Simulation summary

With vdW-DF3-opt2, we obtain for trigonal PtAg$_2$CuAl$_4$ (P3m1) an E$_f$ of -0.3 eV per atom.
With HSE06, we obtain for Ge2SnS2Se (P3m1) (remark: doubtful: it relaxed to a cell whose proportions differ from the given one's by over 8%) an E$_f$ of -0.2 eV per atom.
With HSE06, we obtain for TiCu2Pt2 (I4/mmm) an E$_f$ of -0.3 eV per atom.
Calculations on orthorhombic ordered Ga$_{0.75}$Al$_{0.25}$Sb$_{0.25}$As$_{0.75}$ (Amm2) with LDA (remark: doubtful: it includes the strain energy of another functional's geometry) yield an E$_f$ of -0.3 eV per atom.
With r2SCAN, we obtain for trigonal KLiBeTe$_2$ (P3m1) an E$_f$ of -0.9 eV per atom.
Calculations on RbCs5P2 (P3m1) with HSE06 yield an E$_f$ of -0.1 eV per atom.
Calculations on rhombohedral Ti$_2$CoIr$_3$ (R$\bar{3}$m) with MS-PBEl yield an E$_f$ of -0.5 eV per atom.
Calculations on BeCdZn2Se4 (Cm) with LDA (remark: doubtful: it includes the strain energy of another functional's geometry) yield an E$_f$ of -0.6 eV per atom.
With optPBE-vdW, we obtain for Mg4SbPN6 (Cm) an E$_f$ of -0.8 eV per atom.
Calculations on NaInTe2 (P-3m1) with r2SCAN yield an E$_f$ of -0.7 eV per atom.
Calculations on MgCd2Zn2Se5 (I-4m2) with PET-MAD-S 1.6 (machine-learned potential) yield an E$_f$ of -0.9 eV per atom.
With HSE06, we obtain for tetragonal Ta$_2$Au (I4/mcm) (remark: doubtful: it includes the strain energy of another functional's geometry) an E$_f$ of 0.1 eV per atom.
Calculations on orthorhombic ZrCuInAl (Pmmm) with r2SCAN yield an E$_f$ of -0.3 eV per atom.
With N12, we obtain for orthorhombic PbCdSn$_2$Se$_4$ (Pmmm) an E$_f$ of -0.4 eV per atom.
Calculations on tetragonal Mg$_2$Si (P4/nmm) with LAK yield an E$_f$ of 0.0 eV per atom. In experiments on Mg2Si (Fm-3m), the formation enthalpy is -67 kJ/mol.
Calculations on monoclinic Mg$_2$Cd$_4$S$_3$Se$_3$ (Cm) with r2SCAN yield an E$_f$ of -1.0 eV per atom.
Calculations on orthorhombic LaNi$_3$Ag$_2$ (Cmmm) with r2SCAN+rVV10 yield an E$_f$ of -0.1 eV per atom.
With r2SCAN, we obtain for rhombohedral CsAg$_2$RhF$_6$ (R$\bar{3}$) an E$_f$ of -1.8 eV per atom.
With LAK, we obtain for monoclinic Ca$_2$CN$_2$BrI (Cm) an E$_f$ of -1.6 eV per atom.
With MS-B86bl, we obtain for tetragonal Ag$_4$CuAu$_3$Sb$_4$ (I$\bar{4}$2m) (remark: doubtful: it includes the strain energy of another functional's geometry) an E$_f$ of 0.0 eV per atom.
Calculations on tetragonal Pd$_5$AuIn$_2$ (I4/mmm) with WC (remark: doubtful: it includes the strain energy of another functional's geometry) yield an E$_f$ of -0.4 eV per atom.
Calculations on Ba2AlInO5 (Fmm2) with PBEsol+D3 yield an E$_f$ of -2.6 eV per atom.
Calculations on trigonal Mg$_2$ZnTe$_3$ (P$\bar{3}$m1) with AM05 yield an E$_f$ of -0.6 eV per atom.
Calculations on orthorhombic Al$_2$SSe$_2$ (Imm2) with LDA (remark: doubtful: it includes the strain energy of another functional's geometry) yield an E$_f$ of -0.9 eV per atom.